DFT results

Cu$_{3}$Ni$_{2}$VO$_{6}$ (C2/m, #12) by DFT (r2SCAN) -> bulk modulus B$_{0}$ 158 GPa
CuTa$_{3}$O$_{8}$ (P$\bar{6}$2m, #189) by DFT (r2SCAN) -> bulk modulus B$_{0}$ 274 GPa
ordered SiTe$_{0.5}$Se$_{1.5}$ (C2, #5) by r2SCAN+rVV10 -> bulk modulus B$_{0}$ 25 GPa
ordered Hf$_{0.4}$Zr$_{0.2}$Ti$_{0.4}$N (I4/mmm, #139) by DFT (r2SCAN) -> bulk modulus B$_{0}$ 274 GPa
LiSc2InS4 (R-3m) by DFT (r2SCAN) -> bulk modulus B$_{0}$ 56 GPa
BaBi3 (C2/m) by r2SCAN+rVV10 -> bulk modulus B$_{0}$ 31 GPa
GdRuBe$_{2}$B$_{2}$ (Pbam, #55) by DFT (r2SCAN) -> bulk modulus B$_{0}$ 166 GPa
YScO3 (Pnma) by DFT (r2SCAN) -> bulk modulus B$_{0}$ 178 GPa
V$_{2}$P$_{2}$O$_{7}$ (P2$_{1}$/c, #14) by r2SCAN+U -> bulk modulus B$_{0}$ 126 GPa
Li$_{2}$PbSnTe$_{3}$ (R$\bar{3}$m, #166) by r2SCAN+rVV10 -> bulk modulus B$_{0}$ 38 GPa
Sn$_{3}$S$_{4}$ (Pm$\bar{3}$m, #221) by DFT (r2SCAN) -> bulk modulus B$_{0}$ 67 GPa
CsSrSbO$_{3}$ (P2$_{1}$3, #198) by DFT (r2SCAN) -> bulk modulus B$_{0}$ 32 GPa
Cu$_{2}$InO$_{4}$ (R$\bar{3}$m, #166) by DFT (r2SCAN) -> bulk modulus B$_{0}$ 171 GPa
Se8S (C2) by DFT (r2SCAN) -> bulk modulus B$_{0}$ 13 GPa
Mg$_{3}$Ga$_{2}$Al$_{2}$B$_{8}$ (P$\bar{3}$m1, #164) by DFT (r2SCAN) -> bulk modulus B$_{0}$ 138 GPa
orthorhombic CrB by DFT-PBEsol -> bulk modulus B$_{0}$ 322 GPa; vs measured: bulk modulus 269 GPa (powder, X-ray diffraction under hydrostatic compression)
Cs$_{2}$MgSnCl$_{6}$ (Fm$\bar{3}$m, #225) by DFT (r2SCAN) -> bulk modulus B$_{0}$ 31 GPa
Th$_{2}$InN (P4/nmm, #129) by DFT (r2SCAN) -> bulk modulus B$_{0}$ 79 GPa
ordered Ba$_{0.5}$Sr$_{0.5}$MgZnP$_{2}$ (P$\bar{3}$m1, #164) by r2SCAN+rVV10 -> bulk modulus B$_{0}$ 63 GPa
WSI (F-43m) by DFT (r2SCAN) -> bulk modulus B$_{0}$ 54 GPa
YGaAl (P$\bar{6}$m2, #187) by DFT (r2SCAN) -> bulk modulus B$_{0}$ 75 GPa
FeSnSb (P4/mbm, #127) by DFT (r2SCAN) -> bulk modulus B$_{0}$ 70 GPa
SiNF (P6$_{3}$mc, #186) by r2SCAN+rVV10 -> bulk modulus B$_{0}$ 85 GPa
LiHf$_{3}$N$_{4}$ (Pm$\bar{3}$m, #221) by DFT (r2SCAN) -> bulk modulus B$_{0}$ 256 GPa